Calculated properties

We ran LDA on boron subphosphide (B6P) (R-3m, no. 166) (under an applied pressure of 1.5 GPa) and found that its volume is 8.4 Å³/atom.
When fcc calcium is calculated with PBEsol, the volume is 40.6 Å³/atom. In experiments on Ca (Fm-3m), the volume is 43.34 Å³/atom (diffraction).
When Bi2 Mg1 S1 Zn3 (P4/mmm, no. 123) is calculated with PET-MAD-S 1.6 (machine-learned potential), the lowest optical phonon at the zone centre (negative if imaginary) is -157.1 cm⁻¹.
When PtNiAl3 (P3m1) is calculated with PET-OMat-S (machine-learned potential), the volume is 15.1 Å³/atom.
We ran PBE on marcasite-type ruthenium diarsenide (+1% equibiaxial strain in (001)) (remark: without LO-TO splitting) and found that its top optical phonon is 284 cm-1.
When Al1 Ga3 N3 Sb1 (P3m1, no. 156) is calculated with vdW-DF-C09, the volume is 15.2 Å³/atom.
When Mg2 S4 Se1 Zn3 (R3m, no. 160) is calculated with mBJ, the calculated band gap is 3.31 eV.
We ran PBE on Ta3Co8Al (C2/m) and found that its volume is 12.3 Å³/atom.
We ran LAK on cubic thoria and found that its calculated smallest direct gap is 5.034 eV. In the lab, it shows a band gap of 5.75 eV.
We ran PBEsol on Al1 Na1 O6 Zr2 (P4/mmm, no. 123) and found that its calculated band gap is 0.00 eV.
When hcp silver (P63/mmc, no. 194) (biaxially strained by +3% in the (0001) plane, cell otherwise fixed) is calculated with PBEsol, the mean distance to the nearest neighbour is 2.896 Å, the shortest distance from Ag to its first shell of neighbours is 2.896 Å and the longest distance from Ag to its first shell of neighbours is 2.957 Å.
When Cd5ZnSSe5 (Pm) (+1.2% uniaxial strain along [010]) is calculated with SevenNet-l3i5 (machine-learned potential), the volume is 28.2 Å³/atom.
We ran WC on Cd1 Pb1 Ti2 (Pmmm, no. 47) (biaxially strained by +1.5% in the (001) plane, cell otherwise fixed) and found that its calculated band gap is 0.00 eV.
We ran revPBE on Pd3Fe (Pm-3m) (on the lattice of Ni3Fe) and found that its net moment is 0.99 μB/atom. Experimentally, unstrained Pd3Fe (Cu3Au type, Pm-3m) has a saturation moment per atom of 1.1 μB (atomically ordered, low temperature).
When GaAl2N3 (Immm) is calculated with PBE, the static permittivity is 28.5.
When C1 Re2 Si1 Y1 (Cmcm, no. 63) (sheared by +4.5% between the [001] and [010] axes) is calculated with LDA, the density of states within about 0.2 eV of the Fermi level is 0.412 states/eV per atom.